Within HSE, monoclinic Al3Ga3InP4Sb3 (Cm) is found to have a cell length a of 13.69 Å, a b-axis length of 4.099 Å, a c-axis lattice parameter of 12.27 Å, a ρ of 4.331 g/cc, a mean nearest-neighbor separation of 2.445 Å and a lattice angle β of the conventional cell of 95.47 degrees.
SrMgC2O6 (R-3) (+2% biaxial strain in the (0001) plane, other dimensions held) was studied in HSE, where its calculated energy gap equals 7.0 eV.
Within AM05, Al5P3BiSb (R3m) (+3.6% shear strain between [1-100] and [0001]) is found to have a density of states within about 0.2 eV of the Fermi energy of 0.076 states/eV per atom.
Within HSE, ScAlO3 (P21/m) is found to have a calculated direct band gap of 6.944 eV.
orthorhombic MoPtTaZn (Pmmm) was studied in optB88-vdW, where its formation energy equals -0.3 eV atom⁻¹.
Within GGA-PBEsol, monoclinic BiK3Mg2O6 (C2/m) is found to have a formation energy of -1.8 eV atom⁻¹.
tetragonal CoCu5 (P4/mmm) was studied in MEAM (force field), where its lowest zone-center optical phonon frequency (negative if imaginary) equals 82.15 cm-1.
rhombohedral CuIr (R-3m) was studied in HSE, where its lowest zone-center optical phonon frequency (negative if imaginary) equals 117.0 cm-1.
orthorhombic PtSbTe (Pmn21) was studied in HSE, where its formation energy equals -0.5 eV atom⁻¹.
Within MACE-MPA-0 (machine-learned potential), In2Al4P3Sb3 (P3m1) is found to have a volume of 27 Å³/atom.
CsCl-type CoFe (+1.2% (110) biaxial strain) was studied in MACE-MPA-0 (machine-learned potential), where its volume equals 12 Å³/atom. Measurements on unstrained CoFe (Pm-3m) find a volume of 11.66 Å³/atom (diffraction).
orthorhombic ordered Zn0.25Hg0.75Se (Amm2) was studied in PET-OMAD-S (machine-learned potential) (remark: without LO-TO splitting), where its highest optical phonon frequency at Γ equals 195 cm-1.
monoclinic SrAs3 (strontium triarsenide) (C2/m) (using the BaAs3 cell parameters) was studied in r²SCAN+rVV10+SOC, where its density of states within about 0.2 eV of the Fermi energy equals 0.048 states/eV per atom.
rhombohedral CsSeTeY (R3m) was studied in GGA-PBEsol, where its lowest zone-center optical phonon frequency (negative if imaginary) equals 55.25 cm-1, its mean high-frequency relative permittivity equals 6.496, its n_avg (long-wavelength limit, mean over directions) equals 2.549 and its refractive index difference n_e − n_o equals -0.307.
rhombohedral ordered Cd0.75Hg0.25Te (R3m) (uniaxially strained by +0.75% along [1-100]) was studied in GW (G0W0@HSE06), where its calculated energy gap equals 1.0 eV. Measurements on Cd0.75Hg0.25Te (alloy, F-43m) find an optical gap of 1.15 eV (film, electrodeposited as x = 0.72, annealed at 300 C with Hg loss, optical absorption).
Within HSE, orthorhombic ordered YSb0.2P0.8 (Immm) (sheared by +4.5% between the [010] and [001] axes) is found to have a density of states within about 0.2 eV of the Fermi energy of 0.078 states/eV per atom, an E_strain of 6.717 meV per atom and a shearing stress (τ) of 1.974 GPa.
tetragonal Sr3Al2O6 (tristrontium aluminate) (I4/mmm) (+1.6% (001) biaxial strain) was studied in PET-OMAD-S+D3(BJ) (machine-learned potential), where its volume equals 13 Å³/atom.
Na2ThBr6 (P-31m) was studied in rVV10, where its lowest zone-center optical phonon frequency (negative if imaginary) equals 25.00 cm-1.
trigonal Ga3NPSb (P3m1) (pressurized to 8 GPa) was studied in HSE, where its lowest zone-center optical phonon frequency (negative if imaginary) equals 40.01 cm-1.
Within GGA-PBEsol, orthorhombic CNVW (Amm2) is found to have a density of states within about 0.2 eV of the Fermi energy of 0.147 states/eV per atom, a G_Hill of 273.4 GPa, a Hill Young's modulus E_H of 659.2 GPa, a Hill-averaged Poisson ratio of 0.205, a polycrystalline P-wave velocity of 8.009 km/s and a shear sound speed (polycrystalline) of 4.876 km/s.
Within HSE, hexagonal CuPtTi (P63/mmc) (using the TiIrPt cell parameters) is found to have a calculated energy gap of 0.0 eV.
Within CAM-B3LYP, hexagonal LaMg2P3Zn (P63/mmc) is found to have a calculated energy gap of 3.8 eV.
Within GGA-PBEsol, trigonal Ba2CoO2Se2Zn (P3m1) (remark: not the ground state) is found to have a magnetic moment per atom of 0.4 μB/atom.
Within HSE, cubic Ag3KSe4Zr (P-43m) (uniaxially strained by +1.6% along [110]) is found to have a lowest zone-center optical phonon frequency (negative if imaginary) of 39.10 cm-1.